{"compound": "ZnPb", "space_group": "#187", "system": "on the lattice of CdPb", "method": "LDA+SOC", "D(E) averaged from about 0.2 eV below to about 0.2 eV above E_F [states/eV per atom]": 0.457}
{"compound": "geikielite (magnesium titanate)", "system": "at 2.5 GPa", "method": "DFT (PBEsol)", "lattice parameter a [Å]": 5.031, "lattice constant c [Å]": 13.77, "volumetric mass density [g/cm^3]": 3.968, "avg. NN distance r_NN [Å]": 1.895, "shortest Ti–neighbor distance in the first coordination shell [Å]": 1.861, "d_max from Ti to its first coordination shell [Å]": 2.086, "experiment": "MgTiO3 (R-3) at ambient pressure: a = 5.055, c = 13.899 Å (diffraction); MgTiO3 (hexagonal, R-3) at ambient pressure: density 3.85 g/cm³ (298 K)"}
{"compound": "HfSnO4", "space_group": "Pmmn", "method": "SCAN", "remark": "doubtful: it includes the strain energy of another functional's geometry", "heat of formation [eV atom⁻¹]": -2.79}
{"compound": "ordered W0.5Mo0.5O3", "space_group": "#38", "system": "+3% biaxial strain in the (001) plane", "method": "rev-vdW-DF2", "remark": "doubtful: the gap is so narrow that the bands may be crossed or inverted", "calculated lowest direct bandgap [eV]": 0.780}
{"compound": "tellurium (Te)", "space_group": "#12", "system": "at 1 GPa", "method": "DFT (PBEsol)", "volume [Å³ per atom]": 30.4, "experiment": "Te (P3121) at ambient pressure: volume 33.94 Å³/atom (diffraction)"}
{"compound": "ordered BeSe0.75S0.25", "space_group": "#215", "method": "DFT-LDA", "remark": "doubtful; without LO-TO splitting", "highest Γ-point phonon frequency [1/cm]": 670}
{"compound": "Ge2NI", "space_group": "Pmn21", "method": "DFT-LDA", "heat of formation [eV atom⁻¹]": -0.18}
{"compound": "NbReB4", "space_group": "#187", "method": "r2SCAN+rVV10", "D(E) averaged from about 0.4 eV below to about 0.4 eV above E_F [states/eV per atom]": 0.273}
{"compound": "cesium hexafluoroantimonate (CsSbF6)", "space_group": "#148", "method": "GW (G0W0 from PBE)", "calculated lowest direct bandgap [eV]": 9.292}
{"compound": "Pb2TiRuO6", "space_group": "#25", "system": "+1.6% biaxial strain in the (001) plane", "method": "r2SCAN meta-GGA", "calculated energy band gap [eV]": 0.00}
{"compound": "GeSi2N4", "space_group": "#11", "method": "HSE06 hybrid DFT", "calculated lowest direct bandgap [eV]": 5.064}
{"compound": "delta-WN", "space_group": "P-6m2", "method": "r2SCAN+rVV10", "D(E) averaged from about 0.2 eV below to about 0.2 eV above E_F [states/eV per atom]": 0.483, "average Fermi velocity [10⁵ m/s]": 7.504, "Voigt–Reuss–Hill shear modulus [GPa]": 184.3, "Hill Young's modulus E_H [GPa]": 482.6, "energy relative to wurtzite [meV/atom]": -77.98, "Voigt-Reuss-Hill Poisson ratio ν_VRH": 0.309, "experiment": "WN (phase not stated): Young's modulus 390 GPa (single crystal)"}
{"compound": "RbK5Cl6", "space_group": "C2/m", "method": "DFT (PBEsol)", "volume [Å³ per atom]": 30.9}
{"compound": "Fe2Pt3Pd3", "space_group": "#99", "method": "DFT (PBE)", "D(E) averaged from about 0.2 eV below to about 0.2 eV above E_F [states/eV per atom]": 0.969, "spin polarization P close to the Fermi level [%]": -40.09, "maximum spin magnetic moment on a single atom [Bohr magnetons]": 3.301}
{"compound": "alpha-alumina", "method": "GW (G0W0 from PBE)", "calculated lowest direct bandgap [eV]": 8.511, "experiment": "band gap 8.7 eV (α, single crystal)"}
{"compound": "Ru2GeSi", "space_group": "P21", "system": "-3% biaxial strain in the (001) plane", "method": "DFT (PBEsol)", "calculated energy band gap [eV]": 0.00, "experiment": "unstrained RuSi0.5Ge0.5 (alloy, P213): band gap 0.2 eV (electrical transport)"}
{"compound": "PtCuSn2", "space_group": "#164", "method": "DFT (PBE)", "lowest optical phonon frequency at Γ (imaginary shown as negative) [1/cm]": 91.53}
{"compound": "HfTaZr2Si4", "space_group": "Pmmm", "method": "DFT (PBE)", "volume [Å³ per atom]": 17.5}
{"compound": "MnZnSnO4", "space_group": "Pnma", "method": "r2SCAN meta-GGA", "maximum spin magnetic moment on a single atom [Bohr magnetons]": 4.520}
{"compound": "barium iron niobate (Ba2FeNbO6)", "space_group": "#123", "system": "+1.2% uniaxial strain along [001]", "method": "r2SCAN meta-GGA", "remark": "not the ground state", "lattice parameter a [Å]": 4.022, "lattice constant c [Å]": 8.367, "volumetric mass density [g/cm^3]": 6.371, "avg. NN distance r_NN [Å]": 2.152, "shortest Nb–neighbor distance in the first coordination shell [Å]": 1.968, "d_max from Nb to its first coordination shell [Å]": 2.011}
{"compound": "alpha-quartz SiO2", "space_group": "P3121", "system": "+0.75% biaxial strain in the (0001) plane", "method": "non-SCC DFTB (tight binding)", "lowest optical phonon frequency at Γ (imaginary shown as negative) [1/cm]": 105.8}
{"compound": "AlSb", "space_group": "F-43m", "method": "r2SCAN meta-GGA", "volume [Å³ per atom]": 29.5, "experiment": "volume 28.86 Å³/atom (diffraction)"}
{"compound": "Zr2N", "space_group": "#136", "system": "+2.4% uniaxial strain along [001]", "method": "r2SCAN meta-GGA", "average lateral strain [%]": -0.539}
{"compound": "Ir2Pt2AlAs", "space_group": "#99", "method": "DFT (PBE)", "heat of formation [eV atom⁻¹]": -0.23}